First-principles data

RbCrI3 (space group C2/m) was studied in DFT (PBEsol), where its volume per atom equals 35.9 Å³ per atom. Experimentally, RbCrI3 (C2) has a volume of 37.65 Å³/atom (diffraction). Within vdW-DF-cx, CaLa2Ni2 (space group Cmmm, #65) is found to have an average DOS within approximately ±0.2 eV of the Fermi level of 0.931 states/eV per atom.